Simulation summary

Compound; Symmetry; Case; Method; Remark; Result; expt.
sodium silver chromium oxide (Na₃AgCr₂O₆); P6₃22; -; PBE+U; -; atomic volume 13.8 Å³/atom; -
cubic perovskite sodium tantalum oxide; -; -; DFT (LDA); -; calculated band gap Eg 2.25 eV; NaTaO3 (perovskite, Pnma): band gap 4.0 eV (approximate)
yttrium lutetium chloride (YLuCl₆); -; two-dimensional (2D) nanosheet; PET-OMat-S (machine-learned potential); -; lowest q = 0 optical phonon frequency ν_opt (minus sign if imaginary) 56.87 cm^-1; -
YMn2Al3; P6/mmm; -; LDA (VWN); -; "average DOS within approximately ±0.4 eV of the Fermi level 0.906 states/eV per atom; spin polarization near the Fermi level -26.54 %; largest on-site spin moment 2.346 Bohr magnetons"; -
ZrS₂ (zirconium(IV) sulfide); -; two-dimensional (2D) nanosheet, +0.75% biaxial strain in its plane; SevenNet-l3i5 (machine-learned potential); -; lowest q = 0 optical phonon frequency ν_opt (minus sign if imaginary) 149.3 cm^-1; -
YTaO₄ (yttrium orthotantalate); P4̄m2; -; DFT-PBE; -; atomic volume 11.6 Å³/atom; YTaO4 (P2/c): volume 12.21 Å³/atom (diffraction)
Bi2BrICl4; -; sheet, +0.5% biaxial strain in its plane; GLLB-SC; -; electron effective mass 0.79 mₑ; -
Se (elemental selenium); P3₁21; +1.5% biaxial strain in the (0001) plane; PBE+D3(BJ); doubtful; direction-averaged optical dielectric constant 18.89; unstrained Se (gray (trigonal), P3121): electronic permittivity 7 (in the basal plane, high frequency)
magnesium zinc fluoride (MgZnF₄); Cmmm; +1.5% shear strain between [010] and [001]; DFT (LDA); -; "strain energy per atom 0.335 meV per atom; shear stress 0.653 GPa"; -
AlBAs₂; Amm2; -; PBE+D4; -; average DOS within approximately ±0.4 eV of the Fermi level 0.116 states/eV per atom; -
WS2; -; sheet, on the lattice of WSe2; optB88-vdW; -; lowest q = 0 optical phonon frequency ν_opt (minus sign if imaginary) 268.2 cm^-1; -
indium gallium aluminum arsenide (In₂Ga₂AlAs₅); Imm2; +3.6% biaxial strain in the (001) plane; PET-MAD-S 1.6 (machine-learned potential); -; atomic volume 25.9 Å³/atom; -